* CuNa5P2 in #194: DD-r2SCANH with spin-orbit coupling excess of the least direct gap over the band gap by DD-r2SCANH 0.04 eV
* ZnAl4As4Te in I-4: HSE calculated least direct gap 2.53 eV
* Co2Ni3Be4Si2 in Immm, (101) surface: r²SCAN surface energy 2.30 J/m2
* AlMg12B17O39 in #82: HSE calculated band gap 6.64 eV
* TcNaO3 in #201: r²SCAN bulk modulus 91 GPa
* scheelite-type BaWO4 in I41/a: a fit to the RPA's screening (on r2SCAN's bands) inverse range of the screening 1.36 Å⁻¹
* BiAlAsO6B in #1: r²SCAN shear modulus 16 GPa, Young's modulus 40 GPa
* AlGaCu2Te4 in #82: HSE calculated band gap 1.59 eV [measured: AlGaCu2Te4 (alloy, I-42d): band gap = 1.42 eV (nanostructure)]
* TlOHF2 in #5: r2SCAN+rVV10 magnetic moment 0.00 μB/atom
* Sr3GeO in #62: the study of doping limits (r2SCAN, against HSE06's band edges) n-type doping limit below the conduction-band bottom -0.37 eV
* Cd2Si2SbAs3 in #7: HSE calculated least direct gap 1.40 eV, calculated band gap with spin-orbit coupling 1.28 eV
* HgSbAs in #160: r2SCAN+rVV10 volume 28.7 Å³/atom
* rock-salt zirconium(III) nitride in #225: GGA-PBEsol volume 11.8 Å³/atom [measured: volume = 11.99 Å³/atom (diffraction)]
* LaBN2 in #167, point defect V(B)^×, B-rich: r2SCAN+rVV10 formation energy 6.44 eV
* Mn3O4 in I41/amd: r2SCAN+U volume 11.3 Å³/atom [measured: volume = 11.22 Å³/atom (diffraction)]
* IrFe3Sc2 in #166: r²SCAN volume 15.3 Å³/atom